Computed values

InAl$_2$GaO$_6$ (R3) | DFT (PBE) (remark: doubtful) | hole mass (harmonic mean over directions): 1.625 m_e
In3PAsSb (P3m1), (11-20) surface, 8.7 Å film | PBE+D3(BJ) | electron affinity: 3.86 eV
silver bromide (F-43m) | DFT (r2SCAN) | volume: 30.4 Å³ per atom; vs experiment: AgBr (Fm-3m): volume 24.07 Å³/atom (diffraction)
PdNiSi2 (Pmmn), (010) surface, 6.6 Å film | PET-OMat-S (machine-learned potential) | surface energy: 1.24 J/m²
CdCl2-type nickel chloride, substitutional selenium impurity at the chlorine site (SeCl), 12.5% Se doping, -4.5% biaxial strain in the (0001) plane | hybrid DFT (HSE06) | theoretical widest gap near the Fermi level: 1.532 eV | theoretical gap between filled and empty levels: 0.000 eV | net spin moment of the cell: 7 μB | largest spin moment on one atom: 1.609 μB; vs experiment: undoped NiCl2 (R-3m): band gap 4.7 eV
(001)-oriented baddeleyite-type hafnium oxide surface, 7.8 Å thick film | DFT (PBEsol) | electron affinity: 3.02 eV; vs experiment: HfO2 (phase not stated): electron affinity 2.5 eV
W2MoVS8 (Pmm2), Sb substituting for W (site 1 of 2), 1 in 4 | MACE-MPA-0 (machine-learned potential) (remark: doubtful: it includes the strain energy of another functional's geometry) | substitution energy: 4.85 eV
WRu (P-6m2), neutral ruthenium monovacancy (VRu), supercell of 36 atoms, under ruthenium-rich conditions | DFT (PBEsol) | formation energy: 3.19 eV